Simulation summary

| Compound | Space group | Case | Functional | Result | experimental value |
|---|---|---|---|---|---|
| BiO<sub>6</sub>Pb<sub>2</sub>Ta | C2/m | under biaxial strain of -1% in the (100) plane | GLLB-SC | calculated lowest direct bandgap 3.988 eV | - |
| rhombohedral CuO<sub>2</sub>Sc | - | - | evGW@r2SCAN | calculated lowest direct bandgap 4.231 eV | optical gap 3.88 eV (3-layer polytype, powder, UV-vis absorption spectra) |
| CaLaAgS2Se | Cmcm | on the lattice of PbLaAgS2Se | DFT-HSE06 | calculated lowest direct bandgap 2.684 eV | - |
| C<sub>4</sub>H<sub>8</sub>N<sub>3</sub>O<sub>4</sub>P | P1 | at 1.5 GPa | HSE06+D3 | calculated lowest direct bandgap 4.573 eV | - |
| GeSe<sub>2</sub> | I-42d | at 2 GPa | DFT-HSE06 | calculated lowest direct bandgap 2.734 eV; orientationally averaged effective hole mass (harmonic average) 0.421 mₑ | GeSe2 (P21/c) at ambient pressure: band gap 2.5 eV (crystalline) |
| Li<sub>8</sub>O<sub>8</sub>PbSn | Amm2 | - | DFT-r2SCAN | calculated lowest direct bandgap 2.353 eV | - |
| ordered Sn<sub>1.5</sub>SiGe<sub>0.5</sub>N<sub>4</sub> | Cm | at 5 GPa | DFT-r2SCAN | calculated lowest direct bandgap 1.744 eV | - |
| Sn2TiO4 | P42/mbc | +4.5% biaxial strain in the (001) plane | DFT-r2SCAN | calculated lowest direct bandgap 1.514 eV | unstrained Sn2TiO4 (P42/mbc): band gap 1.5 eV (powder, surface photovoltage spectroscopy) |
| HfSn2S6 | C2/m | - | HSE06+D3(BJ) | calculated lowest direct bandgap 2.007 eV | - |
| Pb2ScBiO6 | R-3 | - | DFT-r2SCAN | calculated lowest direct bandgap 1.830 eV | - |
| F<sub>3</sub>H | P2<sub>1</sub>/m | - | HSE06+D3(BJ) | calculated lowest direct bandgap 5.748 eV; median optical transition energy E<sub>med</sub> 14.86 eV | - |
| GePdS<sub>3</sub> | C2/m | - | DFT-HSE06 | calculated lowest direct bandgap 2.542 eV; median optical transition energy E<sub>med</sub> 5.862 eV | - |